DFT results

According to MACE-MPA-0 (machine-learned potential), CuBO2 [I-42d] has a cell volume per atom of 8 Å³ per atom.
According to PET-OMat-S (machine-learned potential), Cs3NaBrICl2 [P4/mmm] has a cell volume per atom of 47 Å³ per atom.
Experiment gives CuBr (F-43m) a volume of 23.09 Å³/atom (diffraction). According to SevenNet-0 (machine-learned potential), copper(I) bromide [P63/mmc] has a cell volume per atom of 23 Å³ per atom.
At the CHGNet 0.3.0+D3(BJ) (machine-learned potential) level, ZrHfBr4Cl4 [P2] (+3% strain applied along the [100] axis) shows a cell volume per atom of 29 Å³ per atom.
According to GGA-PBEsol, ScAlN2 [P4/mmm] (+1% uniaxial strain along [100]) has a cell volume per atom of 10 Å³ per atom.
According to PET-OMAD-S (machine-learned potential), Sn4GeS3Te2 [R3m] (under biaxial strain of +1% in the (0001) plane) has a cell volume per atom of 25 Å³ per atom.
At the MACE-MPA-0 (machine-learned potential) level, Sn2CuAu [Pnnm] (-1% strain applied along the [010] axis) shows a cell volume per atom of 22 Å³ per atom.
Experimentally, GeSe (Pnma) has a volume of 22.91 Å³/atom (diffraction). According to r²SCAN, cubic germanium selenide has a cell volume per atom of 22 Å³ per atom.
At the PBE+U level, FeTl2MgF7 [Imma] shows a cell volume per atom of 16 Å³ per atom.
Measurements on GaP (F-43m) at ambient pressure find a volume of 20.24 Å³/atom (diffraction). According to rev-vdW-DF2, gallium phosphide [P63/mmc] (3 GPa) has a cell volume per atom of 22 Å³ per atom.
At the GGA-PBEsol level, Ga2MgAgGe2 [P3m1] (remark: doubtful: the k-mesh, or the interpolation on it, may be too coarse) shows a cell volume per atom of 19 Å³ per atom.
At the rigid-ion Morse (force field) level, SnGeO4 [Pmn21] shows a cell volume per atom of 11 Å³ per atom.